When Co2Cu5 in Immm is calculated with PET-OMat-S (machine-learned potential), the lowest optical phonon frequency at Γ (imaginary shown as negative) is 69.11 cm-1.
When the (100) surface of BaAu2GaGe in P4/nmm (4.6 Å film) is calculated with PBEsol, the γ$_{surf}$ is 0.76 J/m2.
We ran SevenNet-0 (machine-learned potential) on RbNbS$_3$ in Cmc2$_1$, #36 and found that its volume per atom is 27.5 Å^3/atom.
When a neutral vacant C site (VC) in Zr$_3$C$_2$S in P6$_3$/mmc, #194 (48-atom cell, from the pure elements) is calculated with HSE06 (remark: doubtful: it includes the strain energy of another functional's geometry), the formation enthalpy is 2.56 eV.
We ran HSE06 on a neutral Ga vacancy (site 2 of 3) in Sr2Ga3 in Cmcm (50-atom cell, Sr-rich) (remark: doubtful: it includes the strain energy of another functional's geometry) and found that its formation enthalpy is 0.74 eV.
We ran r2SCAN on Zr$_3$NbGa$_2$C$_2$ in P3m1, #156 and found that its electronic density of states near the Fermi level (within about 0.4 eV) is 0.342 states/eV per atom.
We ran EAM (force field) on ZrTaCoNi$_3$ in R3m, #160 and found that its volume per atom is 13.1 Å^3/atom.
We ran r2SCAN+SOC on Zr$_3$Sn in Cmcm, #63 and found that its electronic density of states near the Fermi level (within about 0.2 eV) is 0.808 states/eV per atom.
When the LaRuAsO(100) surface in P4/nmm, #129 (4.1 Å film) is calculated with HSE06, the ionization energy is 4.31 eV.
We ran PBEsol on the La$_3$Pd$_2$CuIn$_3$(10$\bar{1}$0) surface in P$\bar{6}$2m, #189 (6.6 Å film) and found that its γ$_{surf}$ is 1.19 J/m2.
We ran HSE06 on the CoAgAl$_2$(100) surface in I$\bar{4}$m2, #119 (5.5 Å film) and found that its electronic density of states near the Fermi level (within about 0.2 eV) is 0.416 states/eV per atom.
When PuOI in P4/nmm is calculated with OFR2, the magnetic moment is 1.67 μB per atom.
We ran HSE06+D3 on Hf$_2$PtSe$_4$Te$_2$ in Cm, #8 and found that its theoretical E$_g$ is 0.73 eV.
When Y$_3$ScRh$_4$Te$_4$ in P$\bar{4}$3m, #215 is calculated with r2SCAN, the electron effective mass m* is 0.18 mₑ.
When a substitutional In impurity at the Sc site (InSc) (site 3 of 3) in Sc$_5$Ti$_3$N$_8$ in R$\bar{3}$m, #166 (1 in 10) is calculated with r2SCAN+SOC, the electronic density of states near the Fermi level (within about 0.4 eV) is 0.273 states/eV per atom.
When PtNi2B in Cmcm is calculated with r2SCAN, the ΔH$_f$ is -0.24 eV/atom.
When the La$_2$S$_3$(010) surface in C2/m, #12 (12.6 Å film) is calculated with PBEsol, the theoretical E$_g$ is 2.22 eV. In the lab, bulk La2S3 (phase not stated) shows a band gap of 2.7 eV.
We ran HSE06 on NiSnO$_3$ in R$\bar{3}$, #148 and found that its maximum atom-resolved spin moment is 1.735 μ_B.
When Hf$_{10}$Ga$_6$C in P$\bar{3}$1m, #162 is calculated with HSE06, the electronic density of states near the Fermi level (within about 0.4 eV) is 0.496 states/eV per atom.
We ran r2SCAN on a neutral P vacancy in In4N2PAs in P-42m (32-atom cell) and found that its mean outward NN displacement Δr around the defect is -0.239 Å and its maximum displacement of a host atom from its unrelaxed position is 0.457 Å.
We ran LDA on As substituting for Si in La2AlSi in Pmc21 (1 in 8) and found that its electronic density of states near the Fermi level (within about 0.4 eV) is 0.896 states/eV per atom.
When a substitutional Be impurity at the P site (BeP) in Ag$_3$PSe$_4$ in Pmn2$_1$, #31 (1 in 4) is calculated with r2SCAN, the lattice parameter a is 7.856 Å, the lattice constant b is 7.330 Å, the c is 6.673 Å, the mean dopant-site bond length (CN = 4) is 2.204 Å and the relative change in volume per atom is -1.478 %.
We ran vdW-DF-cx on PdNiGe$_2$ in P2$_1$/m, #11 and found that its electronic density of states near the Fermi level (within about 0.4 eV) is 0.330 states/eV per atom.
We ran HISS on Zr3NbC4 in Cmmm and found that its electronic density of states near the Fermi level (within about 0.4 eV) is 0.166 states/eV per atom.
When a neutral Ti interstitial in KTi2F7 in Cmmm (30-atom cell, from the pure elements) is calculated with SevenNet-0 (machine-learned potential), the formation enthalpy is 1.96 eV.
When Pt$_2$PdIn$_4$ in R$\bar{3}$m, #166 is calculated with HSE06, the electronic density of states near the Fermi level (within about 0.2 eV) is 0.384 states/eV per atom.
We ran TM on CsKLaBiSe4 in P2/m (remark: doubtful) and found that its directional harmonic mean hole mass ⟨1/m$_h$*⟩⁻¹ is 0.763 mₑ.
When the (100) surface of Cr2MnZnF8 in C2/m (6.8 Å film) is calculated with r2SCAN+rVV10 (remark: not the ground state), the magnetic moment is 1.08 μB per atom.
We ran r2SCAN on LuCuSi in P6$_3$/mmc, #194 and found that its lattice parameter a is 4.061 Å, its c is 7.296 Å, its ρ$_{calc}$ is 8.499 g/cc, its mean nearest-neighbor separation is 2.553 Å and its shortest interatomic distance d$_{min}$ is 2.344 Å. In the lab, LuCuSi (P63/mmc) shows a = 4.13, c = 7.04 Å (diffraction).
When HfSn7B4N4 in Cm is calculated with AM05, the electronic density of states near the Fermi level (within about 0.4 eV) is 0.268 states/eV per atom.
When a substitutional Y impurity at the La site (YLa) in orthorhombic LaInO$_3$ (1 in 8) is calculated with r2SCAN, the lattice parameter a is 5.936 Å, the lattice constant b is 8.236 Å, the c is 5.704 Å, the mean dopant-site bond length (CN = 8) is 2.541 Å and the relative change in volume per atom is -0.942 %.
When Rb$_2$SbF$_5$ in Cmcm, #63 is calculated with r2SCAN+D4, the electron effective mass m* is 1.06 mₑ.